Computed values

[r²SCAN] Ba2BiSbO4Cl2 (Amm2): theoretical widest gap near the Fermi level = 3.378 eV, theoretical gap between filled and empty levels = 3.378 eV
[r²SCAN+D3(BJ)] Hf3SSe5 (R3): lattice constant a = 6.447 Å, lattice constant c = 18.50 Å, density = 7.201 g/cm³, mean distance to the nearest neighbour = 2.604 Å, mean spacing of the layers = 6.165 Å
[SevenNet-0 (machine-learned potential)] ZrGa3 (I4/mmm): volume = 18 Å³/atom; vs experiment: volume 17.21 Å³/atom (diffraction)
[GGA-PBEsol] TaMoN2 (P-3m1), (10-10) surface plane, 7.5-Å-thick slab: surface energy = 2.4 J/m2
[r²SCAN+rVV10] In2GaSbAs2 (P3m1), neutral In interstitial, 24-atom cell, from the pure elements (remark: doubtful: it includes the strain energy of another functional's geometry): defect formation energy = 1.8 eV
[PET-OMAD-S+D3(BJ) (machine-learned potential)] fergusonite yttrium niobate (C2/c), (010) surface plane, 11.1-Å-thick slab: surface energy = 1.7 J/m2
[r²SCAN] LaPt2GeSi (Pmm2), (010) surface plane, 10.8-Å-thick slab: density of states within about 0.2 eV of the Fermi level = 0.400 states/eV per atom
[GGA-PBE] TaSiC2 (P3m1), In_Ta, 1-in-9 replacement: density of states within about 0.4 eV of the Fermi level = 0.305 states/eV per atom